[LDA] monoclinic Ga2O3: mean atomic volume = 10.4 Å3/atom [measured: volume = 10.44 Å³/atom (273 K, diffraction)]
[GGA-PBEsol] SrCaF4 (P4/mmm): mean atomic volume = 14.6 Å3/atom